Calculated properties

Crystal	Space group	System	measured	Functional	Remark	Result
Ca2PbF8	C2/m	-	-	r²SCAN	-	ρ 4.62 g cm⁻³; decomposition energy ΔEd (compound minus competing phases) 30 meV atom⁻¹; cohesive energy Ec 4.53 eV per atom
magnesium defect in Al₁₀Ga₂₆N₃₆	-	-	-	VASP (PBE+U)	-	trap level above the valence band edge 0.4290 eV; log10 of the capture coefficient for holes -4.63 cm³/s; energy of the luminescence band 2.97 eV; radiative Cn 0.667 10⁻¹³ cm³/s
system with formula In₂PSb	-	-	-	HSE with spin-orbit coupling, exact exchange interpolated by composition	-	lower of the Γ–X and Γ–L valley separations 0.595 eV
crystal of GaAs with zinc doping of 10^19.91 per cm³, thermally annealed at 350 °C following 900 °C growth at anion share 0.45 under hydrogen at 10^−3 bar	-	-	-	VASP (PBEsol)	-	log10 of the hole concentration in cm⁻³ 19.91; acceptor ionization energy EA 0.0212 eV; log10 of the compensating charge density in e/cm³ 14.54; chemical potential excess over saturation -0.450 eV
(101) intermetallic SrAgSn surface	Pnma, no. 62	-	-	GGA-PBE	-	surface energy per unit area 0.49 J m⁻²
DyFeNiSi2	I-4m2	-	-	GGA-PBEsol	-	E_f -0.83 eV per atom
alpha-MgCl₂	-	-	band gap 9.2 eV	HSE	-	calculated band gap 6.97 eV
Si:Ga (N_Ga = 1×10¹⁵ cm⁻³, strain = +0.4%)	-	-	-	VASP (PBEsol)	the next with an even envelope	next-level splitting 27.0 meV
Na2CaP4O12	P4/nbm	-	-	GGA-PBEsol	-	relaxed 5d-level energy of trivalent cerium 3.79 eV
Ba₃Ga₂O₅Br₂	I4/mmm, no. 139	-	-	r²SCAN+rVV10	-	ρ 6.10 g cm⁻³; decomposition energy ΔEd (compound minus competing phases) 78 meV atom⁻¹; cohesive energy Ec 5.03 eV per atom
LaTeF	P63/mmc	-	-	an optimally tuned hybrid with spin-orbit coupling	-	calculated band gap 1.75 eV
Ba3AsN	P63/mmc	(10-10) surface	-	r²SCAN+rVV10	-	VBM depth below vacuum 2.94 eV
WC on 2.8 nm HfO2 and 0.4 nm SiO2, cap plane with 1 Sc, oxygen plane with 1 N	-	-	-	our DFT code (LDA)	-	threshold voltage Vth 0.274 V; decimal logarithm of the gate-oxide leakage current density -6.58 A/cm²; channel sheet carrier density 7.02 10¹²/cm²; EWF 4.48 eV; interface separation work (W_sep) 5.50 J m⁻²
uranium platinum germanide UPt₃Ge	P4mm, no. 99	-	-	r²SCAN	-	E_f -0.81 eV per atom
Gd₃Ni₂B₂N₃	I4/mmm, no. 139	-	-	r²SCAN	the magnetic order is undecided	magnetic moment per atom 0.70 Bohr magnetons per atom
intermetallic La₂TbAl₆	P6/mmm, no. 191	-	-	BEEF-vdW	-	volume 23.3 Å^3/atom
rubidium lutetium oxide RbLuO₂	R3̄m, no. 166	-	density 7.6 g/cm³	r²SCAN	-	ρ 7.47 g cm⁻³; decomposition energy ΔEd (compound minus competing phases) -98 meV atom⁻¹; cohesive energy Ec 5.64 eV per atom
Cs₂NaSbCl₆ double perovskite	Fm3̄m, no. 225	-	-	r²SCAN+rVV10	-	ρ 3.40 g cm⁻³; decomposition energy ΔEd (compound minus competing phases) -4 meV atom⁻¹; cohesive energy Ec 3.20 eV per atom
europium magnesium antimonide EuMg₂Sb₂	P3̄m1, no. 164	-	saturation moment per atom 1.4 μB (trigonal CaAl2Si2-type, single crystal, in a saturating field, 1.8 K, isothermal magnetization up to 5.5 T)	r²SCAN+rVV10	the magnetic order is undecided	max. atomic moment 6.92 μB; spontaneous magnetization 0.00 T; E(lowest non-FM order) − E(FM) 0.0 meV per magnetic atom
Ca₂H₃Br	P3̄m1, no. 164	-	-	r²SCAN	-	volume 15.0 Å^3/atom
rubidium bismuth fluoride RbBiF₆	R3̄, no. 148	-	-	r²SCAN+rVV10, averaged at 300 K	-	⟨mh*⟩ 11.84 m_e
HF/trifluoroacetic acid at 230 °C and 10000 Pa	-	-	-	B3LYP-D3(BJ) saddle energies with OrbMol vibrations in Eyring rates	the pressure is the additive's, beside 1,000 Pa of HF	additive-assisted fraction of nitride ER 0.99; log₁₀ of the etch rate R_nitride in nm·min⁻¹ -1.11; log10 of the nitride selectivity 5.01
potassium magnesium chloride K₂MgCl₄	I4/mmm, no. 139	-	-	r²SCAN	-	self-trapping energy of the hole polaron 1.11 eV; ε_STH − ε_VBM 3.01 eV
HfOS	P213	-	-	r²SCAN	-	K0 151 GPa
chromium uranium oxide Cr₂UO₉	P1̄, no. 2	-	-	HSE	-	calculated band gap 3.48 eV
Tl₂PdCl₃F	Amm2, no. 38	-	-	r²SCAN+rVV10	-	E_f -1.20 eV per atom
Nb₂O₄BrCl	Pmn2₁, no. 31	-	-	r²SCAN	-	volume 17.3 Å^3/atom
demicheleite-(Cl) (BiSCl)	-	-	-	a fit to the RPA's screening (on r²SCAN's bands)	-	screening wave vector 1.21 Å⁻¹
Si–CH₂–Si dimer capped with HO on the left and F on the right and strained by +1.5%	-	-	-	VASP (PBE, half hole)	-	ΔBE(O 1s) -0.89 eV; Si 2p core-level shift of the right atom 1.33 eV
GaN: the GaN(10−10) surface with 4 Mg added and 3 Ga removed, structure a82266	-	-	-	our DFT code (PBEsol)	-	energy relative to the initial configuration -1.17 eV
Si(111) terminated with 2/3 Br and 1/3 CN	-	-	-	our DFT code (LDA)	-	reaction energy for surface grafting -0.525 eV per site; ionization potential 6.63 eV; EA 6.16 eV
BAs, doped with 10^19.2 cm⁻³ Be, grown at 725 °C with anion share 1 and 10^−3.5 bar of hydrogen, annealed at 575 °C	-	-	-	VASP (PBEsol with hybrid band edges)	an upper limit	log10 of the compensating charge density in e/cm³ 12